| Compound | Symmetry | Method | Remark | Result | measured |
|---|---|---|---|---|---|
| Ag2SiP2 | I-42d, #122 | HSEsol | - | calculated lowest direct bandgap 0.42 eV; mass per unit volume 5.68 g cm⁻³; formation energy with respect to competing phases -15 meV atom⁻¹ | - |
| 4Hb-TaS2 | P63/mmc | r2SCAN+rVV10 | - | mean atomic volume 19.2 Å^3/atom | TaS2 (Fmm2): volume 35.06 Å³/atom (diffraction) |
| ScMgPdCu | P4/nmm, #129 | PBEsol | - | E_form -0.49 eV per atom | - |
| Ho(OH)3 | Imm2 | r2SCAN+rVV10 | 4f moments left out | net magnetization 0.00 μB per atom | Ho(OH)3 (P63/m): net moment 1.09 μB/atom (along c, by magnetisation measurements, on a single crystal) |
| CaCo12B6 | R-3m, #166 | r²SCAN | - | highest magnetic moment on any atom 1.38 μ_B; volume magnetization μ_0M 0.65 T; absolute spin polarisation at the Fermi level 22 %; FM stabilisation energy against the most favourable competing order 23 meV per magnetic atom | - |
| AgAuTe4 | P2/c, #13 | r²SCAN | - | mean atomic volume 29.4 Å^3/atom | volume 27.81 Å³/atom (diffraction) |
| LiMn4Ga8 | I4/mmm | r²SCAN | - | mean atomic volume 15.4 Å^3/atom | - |
| La2AuI2 | R-3m | r2SCAN+D3 | - | mean atomic volume 36.8 Å^3/atom | - |